Calculated properties

[MN12-SX] Ba3MgFe2O9 in P-3m1, neutral O vacancy (next to 2 Fe), 30-atom cell: computed largest eigenvalue gap in the neighborhood of the Fermi level = 1.490 eV, computed energy gap between occupied and unoccupied states = 1.490 eV, net spin magnetization integrated over the cell = 0.000 μB, largest local magnetic moment (spin contribution) = 3.312 μB
[HSE06] anti-bixbyite Zn₃N₂, cadmium atom occupying a zinc lattice site, 1 in 24: computed largest eigenvalue gap in the neighborhood of the Fermi level = 0.814 eV, computed energy gap between occupied and unoccupied states = 0.814 eV [experiment: Zn3N2 (cubic anti-bixbyite, Ia-3): optical gap = 1.32 eV (film, optical transmittance and reflectance)]
[HSEsol] In₃Ga₂AlAs₆ in Pmm2, #25, neutral aluminum on the gallium site, 24-atom cell: computed largest eigenvalue gap in the neighborhood of the Fermi level = 0.972 eV, computed energy gap between occupied and unoccupied states = 0.972 eV
[DSH] Be₂BO₃F in R3̄c, #167, nitrogen atom occupying an oxygen lattice site, 1 in 18 (remark: doubtful): computed largest eigenvalue gap in the neighborhood of the Fermi level = 7.442 eV
[HSE06] Y2O2Te in I4/mmm, neutral H interstitial, 25-atom cell: computed largest eigenvalue gap in the neighborhood of the Fermi level = 2.209 eV, computed energy gap between occupied and unoccupied states = 0.000 eV
[DD-RSH-CAM] sodalite-type Ca₄Al₆O₁₃, nickel atom occupying an aluminum lattice site, 1 in 12: computed largest eigenvalue gap in the neighborhood of the Fermi level = 7.861 eV, computed energy gap between occupied and unoccupied states = 7.861 eV, net spin magnetization integrated over the cell = 3 μB, largest local magnetic moment (spin contribution) = 2.458 μB
[r²SCAN] γ-Y2Si2O7 in P21/c, S substituting for O (site 3 of 4), 3.57% S: computed largest eigenvalue gap in the neighborhood of the Fermi level = 5.191 eV, computed energy gap between occupied and unoccupied states = 5.191 eV
[PBEsol+U] orthorhombic Cd₂SnO₄: computed largest eigenvalue gap in the neighborhood of the Fermi level = 0.451 eV, computed energy gap between occupied and unoccupied states = 0.451 eV
[PBEsol] Sr₂ZnSi₂O₇ in P4̄2₁m, #113, antimony atom occupying a zinc lattice site, 1 in 4 (remark: doubtful): computed largest eigenvalue gap in the neighborhood of the Fermi level = 2.021 eV
[HSE12] In3Al4P2As5 in Cm, neutral P-on-As antisite (site 4 of 5), 42-atom cell: computed largest eigenvalue gap in the neighborhood of the Fermi level = 2.323 eV, computed energy gap between occupied and unoccupied states = 2.323 eV
[GW (G0W0 from PBEsol)] Na₂LiRhH₆ in P3̄m1, #164, neutral lithium on the sodium site, 60-atom cell: computed largest eigenvalue gap in the neighborhood of the Fermi level = 4.653 eV, computed energy gap between occupied and unoccupied states = 4.653 eV
[HSE06] Mg3BN3 in P63/mmc, Er substituting for Mg (4-fold site), 1 in 24 (remark: doubtful): computed largest eigenvalue gap in the neighborhood of the Fermi level = 1.852 eV, net spin magnetization integrated over the cell = 3 μB, largest local magnetic moment (spin contribution) = 2.971 μB
[PBEsol] FrRbMnF₅ in Pmmm, #47 (remark: doubtful): computed largest eigenvalue gap in the neighborhood of the Fermi level = 1.124 eV
[DD-r²SCANH] ferroelectric LiNbO₃ in R3c, #161: computed largest eigenvalue gap in the neighborhood of the Fermi level = 5.709 eV, computed energy gap between occupied and unoccupied states = 5.709 eV [experiment: band gap = 4.09 eV (UV absorption edge)]
[r²SCAN] stishovite (SiO2) in P42/mnm, C substituting for Si, 1 in 16: computed largest eigenvalue gap in the neighborhood of the Fermi level = 3.489 eV, computed energy gap between occupied and unoccupied states = 3.489 eV [experiment: undoped SiO2 (P42/mnm): optical gap = 8.75 eV (single crystal, 290 K, optical absorption threshold)]
[vdW-DF-cx] chalcopyrite-type ZnSiP₂, boron atom occupying a silicon lattice site, 1 in 8: computed largest eigenvalue gap in the neighborhood of the Fermi level = 1.255 eV, computed energy gap between occupied and unoccupied states = 0.000 eV [experiment: ZnSiP2 (chalcopyrite, I-42d): band gap = 2.13 eV (300 K, pseudodirect, undoped)]
[HSE06] BaLa₂Te₄ in Cmcm, #63, neutral barium monovacancy, 28-atom cell: computed largest eigenvalue gap in the neighborhood of the Fermi level = 1.512 eV, computed energy gap between occupied and unoccupied states = 1.512 eV
[HISS] BaZrGeO₅ in C2/c, #15: computed largest eigenvalue gap in the neighborhood of the Fermi level = 6.282 eV, computed energy gap between occupied and unoccupied states = 6.282 eV
[r²SCAN+D4] At₂Br, iodine atom occupying a bromine lattice site in a sheet, 1 in 12: computed largest eigenvalue gap in the neighborhood of the Fermi level = 1.353 eV, computed energy gap between occupied and unoccupied states = 1.353 eV
[r²SCAN] Cs2LiCoC6N6 in Fm-3m, neutral Cs vacancy, 32-atom cell: computed largest eigenvalue gap in the neighborhood of the Fermi level = 4.130 eV, computed energy gap between occupied and unoccupied states = 0.000 eV
[HSE06] Rb₄In₂S₅ in P1̄, #2, nitrogen atom occupying a sulfur lattice site (site 3 of 5), 5% N: computed largest eigenvalue gap in the neighborhood of the Fermi level = 2.377 eV, computed energy gap between occupied and unoccupied states = 2.377 eV, net spin magnetization integrated over the cell = 1 μB, largest local magnetic moment (spin contribution) = 0.784 μB
[DD-RSH-CAM] Cs4BeP2 in R-3m: computed largest eigenvalue gap in the neighborhood of the Fermi level = 2.318 eV, computed energy gap between occupied and unoccupied states = 2.318 eV
[r²SCAN] rock-salt InN in Fm3̄m, #225, cobalt atom occupying an indium lattice site, 1 in 16: computed largest eigenvalue gap in the neighborhood of the Fermi level = 0.455 eV, computed energy gap between occupied and unoccupied states = 0.455 eV [experiment: InN (phase not stated): band gap = 0.7 eV (298 K, low doping, approximate)]
[AM05] ordered BeZn₂S₀.₅Se₂.₅ in P3m1, #156, neutral selenium on the sulfur site, 48-atom cell: computed largest eigenvalue gap in the neighborhood of the Fermi level = 1.762 eV, computed energy gap between occupied and unoccupied states = 1.762 eV